Computed values

1. ordered AlP$_{0.25}$Sb$_{0.5}$As$_{0.25}$ (Pmm2), at 8 GPa: PET-MAD-S 1.6 (machine-learned potential) lowest zone-center optical phonon frequency (negative if imaginary) 57.22 cm-1
2. ordered In$_{0.4}$Ga$_{0.6}$N (R3m): DFT (r2SCAN) cell volume per atom 13 Å³ per atom
3. TaNb3N4 (Pmm2): SevenNet-0 (machine-learned potential) cell volume per atom 11 Å³ per atom
4. ordered Hf$_{0.125}$Ti$_{0.875}$Si (Pm), -1.6% [100] uniaxial strain: DFT (r2SCAN) a-axis lattice constant 4.947 Å, cell length b 3.658 Å, length of lattice vector c 13.18 Å, crystal density 5.139 g cm⁻³, mean distance to the closest neighbouring atom 2.475 Å, min. Si–1NN distance 2.382 Å
5. 2H-Se$_2$W (P6$_3$/mmc), -1.5% [0001] uniaxial strain: GFN1-xTB (tight binding) computed minimum direct energy gap 1.932 eV; vs measured: unstrained Se2W (P63/mmc): smallest direct gap = 1.62 eV (spectroscopic ellipsometry)
6. ordered AlTe$_{0.5}$Se$_{0.25}$S$_{0.25}$ (P3m1): PBE+D3(BJ) a-axis lattice constant 3.860 Å, length of lattice vector c 16.46 Å, crystal density 3.707 g cm⁻³, mean distance to the closest neighbouring atom 2.517 Å, min. Se–1NN distance 2.490 Å, longest Se–X distance (X = first-shell neighbor) 2.490 Å
7. ordered NbMoSe$_{2.5}$Te$_{1.5}$ (Pm), -1.6% [001] uniaxial strain: r²SCAN+rVV10 cell volume per atom 23 Å³ per atom
8. Cl$_4$I$_4$NbSb (Cmmm): rev-vdW-DF2 (remark: doubtful: the cells may differ in a second way, such as a distortion that only some of them made, so their differences needn't come from the stated change) relative energy E$_{rel}$ (reference: Imm2 ordering) 0.390 meV/atom
9. WC-type NbN (P-6m2), +0.5% biaxial strain in the (0001) plane: PET-MAD-S 1.6 (machine-learned potential) cell volume per atom 11 Å³ per atom; vs measured: unstrained NbN (P-6m2): volume = 10.44 Å³/atom (diffraction)
10. ordered GaTe$_{0.5}$Se$_{0.5}$ (P4/mmm): DFT (LDA) (remark: doubtful) density of states within about 0.2 eV of the Fermi energy 0.453 states/eV per atom, average Fermi velocity 7.730 10⁵ m/s
11. HfO$_8$Sn$_3$ (P2/m), keeping the HfTi$_3$O$_8$ lattice: LAK computed VBM–CBM gap 4.1 eV
12. AgLiNbO$_6$Ta (R3), -2% [0001] uniaxial strain: PBE0@PBE computed VBM–CBM gap 5.0 eV
13. AuCd$_2$CuPb$_2$ (F222), -3% [001] uniaxial strain: DFT (PBE) (remark: doubtful) uniaxial stress (+ tensile, − compressive) -1.305 GPa
14. CoMo$_3$Pt$_2$Si$_3$ (P3m1): DFT (PBE) cell volume per atom 16 Å³ per atom
15. InN$_6$Sc$_5$ (Cm): DFT (r2SCAN) avg. NN distance at the Sc site (4 neighbors) 2.172 Å
16. Ta3W4Ag (Pm), -0.5% uniaxial strain along [010]: EAM (force field) cell volume per atom 17 Å³ per atom